Calculated properties

- tetragonal CuNiLaSi$_{2}$ [P4/nmm]: DFT-PBEsol atomic volume 16.1 Å³ per atom
- tetragonal AlGaIr$_{4}$Mn$_{2}$ [P4/mmm]: DFT-HSE06 average DOS within approximately ±0.2 eV of the Fermi level 0.276 states/eV per atom, spin polarisation near the Fermi level 51.55 %, maximum atom-resolved spin moment 4.136 μ_B
- monoclinic Lu$_{2}$Br$_{5}$ [P2$_{1}$/m], uniaxial [010] strain of +1.5%: r²SCAN+D3(BJ) (remark: doubtful: the average over energy may be far from the value at the Fermi level itself, and can even change the other way) average DOS within approximately ±0.4 eV of the Fermi level 0.366 states/eV per atom
- trigonal LiGeBiSe$_{3}$ [P3m1]: DFT-r2SCAN average electron effective mass 0.28 m0
- KMnCl3 [Pm-3m], at 4 GPa: DFT (LDA) total magnetic moment per atom 0.00 μB per atom
- monoclinic RuRbO$_{3}$ [P2$_{1}$/c]: DFT-PBEsol (remark: not the ground state; doubtful) maximum atom-resolved spin moment 0.110 μ_B
- tetragonal Sn$_{4}$CoFe [I422]: DFT-r2SCAN total magnetic moment per atom 0.50 μB per atom
- tetragonal Au$_{6}$CuPd [I4/mmm]: DFT-r2SCAN average DOS within approximately ±0.2 eV of the Fermi level 0.321 states/eV per atom
- tetragonal Fe$_{3}$PdPt [I4mm]: DFT-HSE06 total magnetic moment per atom 1.93 μB per atom
- tetragonal Cu$_{2}$Cr [I4/mmm], lattice fixed to that of CrAu$_{2}$: rev-vdW-DF2 total magnetic moment per atom 0.00 μB per atom
- orthorhombic Co$_{2}$Ru$_{4}$NbW [Pmm2]: DFT-r2SCAN mass density 12.31 g/cc, average distance from each atom to its closest neighbor 2.642 Å, lattice parameter a 3.785 Å, b-axis lattice constant 3.798 Å, cell parameter along the c axis 7.493 Å, mean W-site bond distance (CN = 12) 2.674 Å
- Ni3Pd6Sn2Bi [P3m1]: DFT-HSE06 atomic volume 15.3 Å³ per atom
- hexagonal AlCaGe [P-6m2], lattice fixed to that of BaAlGe: DFT-r2SCAN (remark: without LO-TO splitting) highest optical phonon frequency at Γ 339 cm-1
- orthorhombic NbBiO$_{4}$ [Cmc2$_{1}$], uniaxial [010] strain of +1%: PET-OMat-S (machine-learned potential) atomic volume 14.8 Å³ per atom; vs expt.: unstrained NbBiO4 (P-1): volume = 13.55 Å³/atom (diffraction)
- baddeleyite-type TiO$_{2}$ [P2$_{1}$/c]: mBEEF (remark: doubtful) average electron effective mass 2.25 m0; vs expt.: TiO2 (anatase, I41/amd): electron mass = 1 m_e (smallest effective mass, slightly oxygen-deficient)
- trigonal Nb$_{2}$Pd$_{3}$S$_{8}$ [P-3m1]: HSE06+D3(BJ) calculated E$_{g}$^dir 2.342 eV